When L12 LaPd3 is calculated with LDA (VWN), the average vF is 7.491 10⁵ m/s.

We ran DFT (LDA) on Hf5C2N3 [R-3m] and found that its density of states within about 0.2 eV of the Fermi energy is 0.230 states/eV per atom.

We ran Stillinger-Weber (force field) on orthorhombic Cd5Hg2SeTe6 [Imm2, #44] ((001) in-plane biaxial strain of +2%) and found that its atomic volume is 33.5 Å³ per atom.

When tetragonal KScSn2O6 [P4/mmm, #123] is calculated with MACE-MPA-0 (machine-learned potential), the atomic volume is 13.1 Å³ per atom.

We ran DFT-PBEsol on HfZrS4 [P-4m2] (on the lattice of HfTiS4) and found that its average nearest-neighbor distance ⟨dNN⟩ is 2.490 Å and its mean bond length between the Zr site and its 4 nearest neighbours is 2.495 Å.

We ran DFT-PBE on rhombohedral ScGaO3 [R32, #155] ((0001) in-plane biaxial strain of +2.4%) and found that its energy difference ΔE with respect to the unstrained lattice is 13.87 meV per atom and its average in-plane stress (σxx + σyy)/2 (tensile > 0) is 8.225 GPa.

We ran DFT (LDA) on tetragonal MgZnCl4 [P-4m2, #115] (remark: doubtful) and found that its directionally averaged hole effective mass (harmonic mean) is 1.601 mₑ.

When A15 trivanadium silicide (cell parameters taken from V3Ge) is calculated with PET-OMAD-S (machine-learned potential) (remark: without LO-TO splitting), the top zone-centre optical mode is 329 cm^-1.

When hexagonal silver chloride (AgCl) [P63mc, #186] is calculated with MACE-MPA-0+D3(BJ) (machine-learned potential) (remark: without LO-TO splitting), the top zone-centre optical mode is 217 cm^-1. In the lab, AgCl (Fm-3m) shows a highest zone-centre phonon of 119 cm⁻¹ (25 K, far-infrared reflection).

When orthorhombic TlAsI4 [Cmmm, #65] is calculated with DFT-PBEsol, the atomic volume is 40.5 Å³ per atom.

When monoclinic PtNi3SiGe3 [Pm, #6] ((001) in-plane biaxial strain of -2.4%) is calculated with DFT-PBEsol, the lattice parameter a is 5.213 Å, the lattice constant b is 3.405 Å, the lattice constant c is 6.018 Å, the density is 9.593 g/cc, the average nearest-neighbor distance ⟨dNN⟩ is 2.335 Å and the minimum distance from Pt to its nearest neighbors is 2.339 Å.

When RuTiSn [P63/mmc] is calculated with PET-OMat-S (machine-learned potential), the atomic volume is 16.9 Å³ per atom.

When orthorhombic Ti4V3MoN4 [Pmm2, #25] ((010) in-plane biaxial strain of -1.5%) is calculated with DFT-PBEsol, the atomic volume is 11.4 Å³ per atom.

We ran PBE+D3(BJ) on orthorhombic In2Al2PBi3 [Pmm2, #25] and found that its theoretical band-gap energy is 0.00 eV.

We ran PET-OMat-S+D3(BJ) (machine-learned potential) on beta-niobium oxyphosphate [Pnma, #62] (+2% axial strain along [100] at fixed cross-section) and found that its energy difference ΔE with respect to the unstrained lattice is 4.364 meV per atom and its stress along the uniaxial loading direction (positive for tension) is 4.644 GPa.

When W2MoGe3Si3 [I4mm] (+1% biaxial strain in the (001) plane) is calculated with DFT-PBEsol, the atomic volume is 14.3 Å³ per atom.

When cubic InWO3 [Pm-3m, #221] (initial structure: R-3c) is calculated with LAK (remark: doubtful: it includes the strain energy of another functional's geometry), the energy difference ΔE with respect to the Pm-3m phase is -0.33 meV per atom.

We ran DFT-PBE on ilmenite-type LiTaO3 [R-3] and found that its atomic volume is 11.6 Å³ per atom. As measured, LiTaO3 (R3c) has a volume of 10.56 Å³/atom (diffraction).

We ran DFT (r2SCAN) on monoclinic LiGaSiO4 [C2/m, #12] and found that its density is 4.256 g/cc, its average nearest-neighbor distance ⟨dNN⟩ is 1.731 Å, its lattice parameter a is 9.816 Å, its lattice constant b is 5.644 Å, its lattice constant c is 4.754 Å and its lattice angle β of the conventional cell is 90.42 °.

We ran DFT (r2SCAN) on cubic VFeP [F-43m, #216] and found that its electron effective mass is 0.46 mₑ.

We ran SevenNet-l3i5+D3(BJ) (machine-learned potential) on HfSnO4 [P2/c] and found that its atomic volume is 14.0 Å³ per atom.

When CdZnSSe [P3m1] is calculated with Stillinger-Weber (force field), the elastic constant C44 is 33.81 GPa, the Poisson's ratio νH in the Hill approximation is 0.282, the longitudinal acoustic velocity (polycrystalline average) is 4.771 km s⁻¹, the transverse sound velocity vt of the polycrystalline aggregate is 2.628 km s⁻¹ and the Debye temperature from elastic constants is 304.0 K.

We ran MACE-MPA-0 (machine-learned potential) on In4Ga3ScN8 [Pm] and found that its bulk elastic modulus is 120 GPa.

When orthorhombic Lu5Cr2In4 [Pbam, #55] is calculated with DFT-PBE, the lattice parameter a is 8.010 Å, the lattice constant b is 18.28 Å and the lattice constant c is 3.551 Å.